Crystal  Symmetry  Case  experiment  Method  Average volume per atom [Å³/atom]
NaBrF2  P63/mmc  -  -  PET-MAD-S 1.6 (machine-learned potential)  18.1
PB3O6  C2  -  -  DFT (PBEsol)  10.4
TiMoSi  P4/nmm  -  -  DFT (PBEsol)  15.1
Ti2TaNbC4  P4mm  -  -  DFT (r2SCAN)  10.7
A15 Nb3Pt  Pm-3n  -  volume 17.13 Å³/atom (diffraction)  DFT (LDA)  16.5
CsYSe2  R-3m  -  -  DFT (r2SCAN)  32.6
AgSb  I41/amd  -  -  DFT (PBEsol)  21.6
Tl3In2Cl2Br3  Cm  -2.4% biaxial strain in the (001) plane  -  hybrid DFT (HSE06)  35.7
Sr2MnSnO6  I4/m  +2.4% biaxial strain in the (001) plane  -  hybrid DFT (HSE06)  12.4
ZrWSe2Te2  P-6m2  -  -  r2SCAN+rVV10  24.6
CaNi3ZnAl  P2/m  -  -  MACE-MPA-0 (machine-learned potential)  15.2
LaAgZn2  F-43m  -  -  MS2  20.4
BaCdCu2O4  Cmmm  -  -  r2SCAN+rVV10  15.6
SrCr2C2  I4/mmm  (001) in-plane biaxial strain of +0.5%  -  vdW-DF-cx  13.8
Hg3SSe2  P3m1  -  -  r2SCAN+D4  28.0
rhombohedral nickel carbide  -  (10-10) in-plane biaxial strain of +2%  -  SG4  9.7